Calculated properties

When the (100) facet of TiW (Cmmm, #65) (film thickness 11.0 Å) is calculated with SevenNet-l3i5 (machine-learned potential), the surface energy is 2.75 J/m2.
We ran GGA-PBEsol on the (11-20) facet of PbGe (P3m1, #156) (film thickness 5.8 Å) and found that its surface energy is 0.37 J/m2.
When Au2Cu3 (C2/m, #12) is calculated with GGA-PBEsol, the electronic DOS in a window of about ±0.2 eV centered on the Fermi energy is 0.273 states/eV per atom.
We ran GGA-PBE on an ultrathin sheet of In6TeS5 (remark: doubtful) and found that its E_vac − E_VBM is 5.96 eV.
When bulk CdF2 (Fm-3m) is measured, the smallest direct gap is 8.7 eV. We ran HSE06@PBE on the (111) surface of fluorite CdF2 (Fm-3m) (9.5 Å film) and found that its theoretical minimum vertical band gap is 5.375 eV.
When VWGe2Si2 (P4/mmm) is calculated with GGA-PBEsol, the volume per atom is 13.8 A^3/atom.
We ran PBE+D3(BJ) on Zn on the Ga site (Zn_Ga) (site 2 of 4) in Ga4TeSe3 (P3m1, #156) (1 in every 16 substituted) and found that its cell parameter a is 3.862 Å, its unit-cell edge length c is 15.85 Å, its ⟨d_NN⟩ (dopant site, 4-fold coordination) is 2.456 Å and its volume change per atom is -1.246 %.
When the (11-20) surface of HgCd (R-3m) (3.5 Å film) is calculated with SevenNet-0 (machine-learned potential), the surface energy is 0.24 J/m2.
We ran GGA-PBEsol on the (010) facet of Zn2SO (Cm, #8) (film thickness 15.6 Å) and found that its surface energy is 0.52 J/m2.
When the (001) facet of Ba5P4 (Pnma, #62) (film thickness 8.4 Å) is calculated with HSE06, the electron affinity (EA) is 1.21 eV.
We ran MACE-MPA-0 (machine-learned potential) on Ti3Cr2N5 (R-3m, #166) (remark: not the ground state) and found that its compression modulus is 225 GPa.
We ran LDA on a neutral Ge vacancy in Pt2GeSi (Pmc21) (32-atom cell, from the pure elements) (remark: doubtful) and found that its formation energy is 1.00 eV.
When FeCu5PtNi (Amm2, #38) is calculated with r²SCAN, the density is 10.77 g/cm^3, the nearest-neighbor distance averaged over all atoms is 2.517 Å, the cell parameter a is 4.216 Å, the cell parameter along the b axis is 5.094 Å, the unit-cell edge length c is 9.010 Å and the Fe–neighbour distance averaged over the 12 closest atoms is 2.580 Å.
When the (010) facet of ZrNb2 (Fmmm, #69) (film thickness 9.9 Å) is calculated with PW91 (remark: doubtful: it includes the strain energy of another functional's geometry), the surface energy is 1.70 J/m2.
We ran r²SCAN on calcite-type AlBO3 (R-3c, #167) and found that its theoretical largest eigenvalue gap in the neighborhood of the Fermi level is 6.854 eV and its theoretical E_gap (HOMO-LUMO) is 6.854 eV.
Experimentally, bulk TaNO (P21/c) has a smallest direct gap of 2.67 eV (powder, optical). We ran PBE0@PBE on the (001) facet of baddeleyite-type TaNO (film thickness 5.1 Å) and found that its theoretical minimum vertical band gap is 3.976 eV.